DFT results

Task: estimate the HSE03 result for Cu2SnS3 (copper tin sulfide) (No. 8) (ordered, space group Imm2).
Answer: computed band gap 0.32 eV

Task: estimate the LDA (VWN) result for GeBi3SbTe7 (No. 156).
Answer: conduction-band effective mass 0.10 m_0

Q: What does PET-MAD-S 1.6 (machine-learned potential) give for In3GaS4 (indium gallium sulfide) (No. 121)?
A: The formation energy from the elements is -0.64 eV/atom.

Q: What does DFT (PBE) give for ScInGa2O6 (scandium indium gallium oxide) (No. 146) (pressurized to 3 GPa)?
A: The computed band gap is 2.93 eV.

Task: estimate the DFT (PBE) result for PbMgO2 (lead magnesium oxide) (No. 129).
Answer: D_calc 7.119 g cm⁻³, average nearest-neighbor distance 2.195 Å, lattice parameter along the a axis 3.209 Å and avg. NN distance at the Pb site (5 neighbors) 2.385 Å

Task: estimate the SevenNet-l3i5 (machine-learned potential) result for BaPt2Se3 (barium platinum selenide) (No. 92) (remark: without LO-TO splitting).
Answer: highest phonon wavenumber at q = 0 (without LO–TO splitting) 270 cm⁻¹

Task: estimate the DFT (PBEsol) result for anti-Ruddlesden–Popper Ca4As2O (No. 139).
Answer: C33 117.2 GPa, C44 38.69 GPa, Hill-averaged Poisson ratio 0.212, speed of sound (longitudinal, polycrystalline) 5.858 km/s, polycrystalline shear wave velocity 3.542 km/s and Debye temperature from elastic constants 415.5 K

Q: What does DFT (PBE) give for FeSi-type OsSi (P213)?
A: The mean atomic volume is 13.8 Å^3/atom.
In experiments on it, the volume is 13.22 Å³/atom (diffraction).